Computed values

rock-salt ZnO (Fm-3m)
functional: HSE06@PBE
calculated band-gap energy: 2.71 eV
experiment: ZnO (phase not stated): band gap 3.37 eV (direct, bulk, approximate)

(001)-oriented rock-salt MgTe surface, slab thickness = 11.9 Å
functional: HSEsol
calculated band-gap energy: 1.38 eV
experiment: bulk MgTe (F-43m): band gap 3.67 eV (2 K)

Ba₂CaPbTi₄O₁₂ (I4mm)
functional: r2SCANh
calculated band-gap energy: 3.02 eV

(11-20)-oriented GaAlN₂ surface (P3m1), slab thickness = 7.9 Å
functional: HSE06@PBE
calculated band-gap energy: 3.42 eV

InAlSe₃ (R32)
functional: DFT (PBE)
calculated band-gap energy: 0.19 eV

(100)-oriented β-Ga₂O₃ surface, slab thickness = 18.2 Å
functional: PBE0@PBE
calculated band-gap energy: 4.41 eV
experiment: bulk Ga2O3 (β, C2/m): optical gap 4.7 eV (single crystal, (100) face, UV transmission)

Cs2PbGeBr6 (I4/m)
functional: DFT (PBE)
calculated band-gap energy: 1.34 eV

SiGeC₂ (P31m)
functional: GFN1-xTB (tight binding)
calculated band-gap energy: 1.24 eV